Simulation summary

| Formula | Space group | System | lab value | Method | Remark | Result |
|---|---|---|---|---|---|---|
| face-centered cubic Ag | - | - | shear modulus 29 GPa (fcc), Young's modulus 82.7 GPa (fcc), C11 124 GPa (single crystal, 300 K), C12 93.4 GPa (A1, single crystal, 298 K, adiabatic), C44 45.5 GPa (cubic, single crystal, 298 K, adiabatic), Poisson's ratio 0.38 (bulk) | GFN1-xTB (tight binding) | - | Hill shear modulus 22.85 GPa; Hill Young's modulus EH 64.21 GPa; C11 131.0 GPa; C12 103.0 GPa; C44 31.75 GPa; Poisson's ratio (Voigt–Reuss–Hill average) 0.405 |
| PtHfS₄ | P2/m, monoclinic | - | - | GW (G₀W₀@PBE) | - | theoretical direct band gap 1.775 eV |
| ZnMgO₂ | Cm, monoclinic | +4.5% axial strain in the [010] direction | - | GGA-PBE | - | CBM effective mass 0.26 m_e |
| Cu₃LiO₂ | R3̄m, rhombohedral | under 2.5 GPa | - | GGA-PBEsol | - | hole effective mass (harmonic mean over directions) 0.459 m_e |
| rock-salt GeSe | Fm-3m | - | GeSe (Pnma): volume 22.91 Å³/atom (diffraction) | SCAN | - | cell volume per atom 22.0 A^3/atom |
| LiKTe₂ | P6₃/mmc, hexagonal | under 0.5 GPa | - | PET-OMAD-S (machine-learned potential) | without LO-TO splitting | highest optical phonon frequency at Γ 203 cm^-1 |
| AlB₅P₆ | P6̄2m, hexagonal | under 2 GPa | - | GGA-PBE | - | theoretical energy gap 0.00 eV |
| LiPt₄PBi₂ | P4/mmm, tetragonal | - | - | GGA-PBEsol | - | mean density of states in a window of roughly ±0.2 eV centred on EF 0.536 states/eV per atom |